We ran LDA on La2TiFeO6 in P4/mmm (on the lattice of La2TiScO6) and found that its calculated energy gap is 0.0 eV.

When tetragonal Pb$_3$STe$_2$ in I4/mmm (uniaxial strain ∥ [001]: +2.4%, transverse dimensions constant) is calculated with PBEsol, the total energy per atom referenced to zero strain is 6.235 meV/atom and the stress along the uniaxial loading direction (positive for tension) is 2.554 GPa.

We ran rev-vdW-DF2 on monoclinic PtSnSe$_4$ in P2$_1$/m and found that its average volume per atom is 24 Å3/atom.

When monoclinic BiPb$_2$AsS$_6$ in C2/m is calculated with RPBE, the formation energy from the elements is -0.2 eV/atom.

In the lab, GaInO3 (P63/mmc) shows a volume of 11.42 Å³/atom (diffraction). When rhombohedral GaInO$_3$ in R32 is calculated with PBEsol, the average volume per atom is 11 Å3/atom.

When orthorhombic Al$_2$ScLaO$_6$ in Imm2 is calculated with MACE-MPA-0 (machine-learned potential) (remark: without LO-TO splitting), the highest Γ-point phonon frequency is 726 1/cm.

We ran PET-OMat-S+D3(BJ) (machine-learned potential) on hexagonal In$_2$SeS in P$\bar{6}$m2 and found that its elastic constant C$_{44}$ is 10.40 GPa and its Voigt-Reuss-Hill Poisson ratio ν$_{VRH}$ is 0.278.

We ran PBEsol on orthorhombic CoY$_2$SrO$_5$ in Immm (spin polarisation off) and found that its total energy with respect to the ferromagnetically initialised solution is 529.0 meV per Co atom.

When orthorhombic AlBAsSb in Pmm2 is calculated with r2SCAN, the average volume per atom is 21 Å3/atom.

We ran PET-OMAD-S (machine-learned potential) on cubic In$_2$ZnS$_4$ in Fd$\bar{3}$m (uniaxial [111] strain of -0.8%) and found that its total energy per atom referenced to zero strain is 0.467 meV/atom and its stress along the uniaxial loading direction (positive for tension) is -0.867 GPa.

When trigonal AgNa$_2$I$_3$ in P$\bar{3}$m1 (biaxially strained by -0.8% in the (0001) plane) is calculated with PBEsol (remark: without LO-TO splitting), the highest Γ-point phonon frequency is 183 1/cm.

When rhombohedral SnPb$_6$Te$_7$ in R$\bar{3}$ is calculated with PBEsol, the calculated minimum direct band gap is 0.486 eV.